monoclinic Ga2S3 (space group Cc) by r²SCAN+D3 (remark: without LO-TO splitting) -> highest-frequency Γ mode without LO–TO splitting 408 cm^-1; vs experiment: highest zone-centre phonon = 407 cm⁻¹ (powder, Raman scattering)
tetragonal CaWO4 by PBEsol, harmonic, on the crystal relaxed again in that (remark: without LO-TO splitting) -> highest-frequency Γ mode without LO–TO splitting 906 cm^-1; vs experiment: highest zone-centre phonon = 910 cm⁻¹ (spontaneous Raman)
rock-salt MgO by PBE+D3 (remark: without LO-TO splitting) -> highest-frequency Γ mode without LO–TO splitting 395 cm^-1; vs experiment: highest zone-centre phonon = 396 cm⁻¹ (rocksalt, single crystal, 300 K, infrared spectroscopic ellipsometry)
γ-CuCl by B3LYP (remark: without LO-TO splitting) -> highest-frequency Γ mode without LO–TO splitting 124 cm^-1; vs experiment: highest zone-centre phonon = 166 cm⁻¹ (4.2 K, inelastic neutron scattering)
rock-salt EuSe by rev-vdW-DF2 (remark: without LO-TO splitting) -> highest-frequency Γ mode without LO–TO splitting 145 cm^-1; vs experiment: zone-centre TO phonon = 127 cm⁻¹ (face centered cubic)
fluorite-type SrF2 by vdW-DF-cx (remark: without LO-TO splitting) -> highest-frequency Γ mode without LO–TO splitting 284 cm^-1; vs experiment: highest zone-centre phonon = 383 cm⁻¹ (fluorite, 300 K)
CsCl-type TlCl by optB86b-vdW (remark: without LO-TO splitting) -> highest-frequency Γ mode without LO–TO splitting 59 cm^-1; vs experiment: zone-centre TO phonon = 7.5 meV, or 60.5 cm⁻¹ (CsCl type, 4 K)
anatase TiO2 (space group I41/amd) by LDA (remark: without LO-TO splitting) -> highest-frequency Γ mode without LO–TO splitting 637 cm^-1; vs experiment: highest zone-centre phonon = 639 cm⁻¹ (anatase, powder, Raman)
zinc-blende CuI by PET-MAD, harmonic, on a structure that the potential relaxed and DFT didn't (remark: without LO-TO splitting) -> highest-frequency Γ mode without LO–TO splitting 135 cm^-1; vs experiment: highest zone-centre phonon = 126 cm⁻¹ (300 K, inelastic neutron scattering)
cubic AlP by vdW-DF3-opt2 (remark: without LO-TO splitting) -> highest-frequency Γ mode without LO–TO splitting 432 cm^-1; vs experiment: zone-centre TO phonon = 54.62 meV (zincblende, 300 K)
tetragonal YVO4 (space group I41/amd) by PBE+D3 (remark: without LO-TO splitting) -> highest-frequency Γ mode without LO–TO splitting 892 cm^-1; vs experiment: highest zone-centre phonon = 891.1 cm⁻¹ (Raman)
rutile ZnF2 (space group P42/mnm) by PET-OMat, harmonic, on a structure that the potential relaxed and DFT didn't (remark: without LO-TO splitting) -> highest-frequency Γ mode without LO–TO splitting 486 cm^-1; vs experiment: highest zone-centre phonon = 522 cm⁻¹ (rutile, B2g Raman)
cubic SiP2O7 (space group Pa-3) by r²SCAN+D3 (remark: without LO-TO splitting) -> highest-frequency Γ mode without LO–TO splitting 1368 cm^-1; vs experiment: highest zone-centre phonon = 1234 cm⁻¹ (cubic, polycrystal, Ag mode, Raman spectroscopy)
orthorhombic YFeO3 (space group Pnma) by PBEsol, harmonic, on the crystal relaxed again in that (remark: without LO-TO splitting) -> highest-frequency Γ mode without LO–TO splitting 558 cm^-1
cubic ZrO2 (space group Fm-3m) by optB86b-vdW (remark: without LO-TO splitting) -> highest-frequency Γ mode without LO–TO splitting 565 cm^-1; vs experiment: ZrO2 (monoclinic, P21/c): highest zone-centre phonon = 753 cm⁻¹ (powder, Raman spectroscopy)
brucite Mg(OH)2 (space group P-3m1) by optB86b-vdW (remark: without LO-TO splitting) -> highest-frequency Γ mode without LO–TO splitting 3664 cm^-1; vs experiment: highest zone-centre phonon = 3697 cm⁻¹ (brucite, powder, FTIR)
hcp Zn by optB88-vdW (remark: without LO-TO splitting) -> highest-frequency Γ mode without LO–TO splitting 106 cm^-1; vs experiment: highest zone-centre phonon = 4.57 THz, or 152 cm⁻¹ (hcp, 80 K, Γ3+ mode)
wolframite-type MgWO4 (space group P2/c) by r²SCAN+D3 (remark: without LO-TO splitting) -> highest-frequency Γ mode without LO–TO splitting 927 cm^-1; vs experiment: highest zone-centre phonon = 916.8 cm⁻¹ (wolframite, 298 K, highest Raman-active mode, Ag; infrared modes not listed, Raman spectroscopy)
tetragonal ErPO4 (space group I41/amd) by AM05 (remark: without LO-TO splitting) -> highest-frequency Γ mode without LO–TO splitting 1047 cm^-1; vs experiment: highest zone-centre phonon = 1060 cm⁻¹ (single crystal, 295 K, polarised Raman scattering)
chalcopyrite CuGaS2 by vdW-DF3-opt2 (remark: without LO-TO splitting) -> highest-frequency Γ mode without LO–TO splitting 347 cm^-1; vs experiment: highest zone-centre phonon = 372 cm⁻¹ (chalcopyrite, Raman spectroscopy)
Ta4AlC3 MAX phase by BEEF-vdW (remark: without LO-TO splitting) -> highest-frequency Γ mode without LO–TO splitting 703 cm^-1; vs experiment: highest zone-centre phonon = 685 cm⁻¹ (α, highest Raman-active mode, E1g, Raman spectroscopy)
NaCl-type SrO by rVV10 (remark: without LO-TO splitting) -> highest-frequency Γ mode without LO–TO splitting 211 cm^-1; vs experiment: highest zone-centre phonon = 227 cm⁻¹ (infrared dielectric response)
rock-salt KBr by SCAN (remark: without LO-TO splitting) -> highest-frequency Γ mode without LO–TO splitting 120 cm^-1; vs experiment: KBr (Fm-3m): highest zone-centre phonon = 115 cm⁻¹ (film, far-infrared transmission)
delafossite CuInO2 (space group R-3m) by r2SCAN (remark: without LO-TO splitting) -> highest-frequency Γ mode without LO–TO splitting 671 cm^-1; vs experiment: highest zone-centre phonon = 678 cm⁻¹ (3-layer polytype, powder, Raman)
scheelite-type BaMoO4 (space group I41/a) by PBE+U (remark: without LO-TO splitting) -> highest-frequency Γ mode without LO–TO splitting 876 cm^-1; vs experiment: highest zone-centre phonon = 892 cm⁻¹ (spontaneous Raman)
YAG (Y3Al5O12) (space group Ia-3d) by r²SCAN, harmonic (remark: without LO-TO splitting) -> highest-frequency Γ mode without LO–TO splitting 868 cm^-1; vs experiment: highest zone-centre phonon = 857 cm⁻¹ (garnet, powder, 300 K, Raman spectroscopy)
K4Nb6O17 (space group Pna21) by r²SCAN+D4 (remark: without LO-TO splitting) -> highest-frequency Γ mode without LO–TO splitting 923 cm^-1
monoclinic MnWO4 (space group P2/c) by r2SCAN (remark: without LO-TO splitting) -> highest-frequency Γ mode without LO–TO splitting 843 cm^-1; vs experiment: highest zone-centre phonon = 885 cm⁻¹ (wolframite, highest Raman-active mode (Ag); infrared modes not listed, Raman spectroscopy)
2H-SnS2 (space group P-3m1) by BEEF-vdW (remark: without LO-TO splitting) -> highest-frequency Γ mode without LO–TO splitting 328 cm^-1; vs experiment: highest zone-centre phonon = 339 cm⁻¹ (single crystal, room-temperature far-infrared reflectivity)
spinel ZnCo2O4 by r²SCAN+D3 (remark: without LO-TO splitting) -> highest-frequency Γ mode without LO–TO splitting 732 cm^-1; vs experiment: ZnCo2O4 (spinel, Fd-3m): highest zone-centre phonon = 686.31 cm⁻¹ (A1g, highest Raman mode, cation-disordered electrodeposited film, Raman spectroscopy)
K3YF6 (space group P21/c) by r²SCAN+D3 (remark: without LO-TO splitting) -> highest-frequency Γ mode without LO–TO splitting 469 cm^-1
Ruddlesden-Popper Sr2TiO4 (space group I4/mmm) by PET-OMat, harmonic, on a structure that the potential relaxed and DFT didn't (remark: without LO-TO splitting) -> highest-frequency Γ mode without LO–TO splitting 536 cm^-1; vs experiment: highest zone-centre phonon = 578 cm⁻¹ (powder, Raman)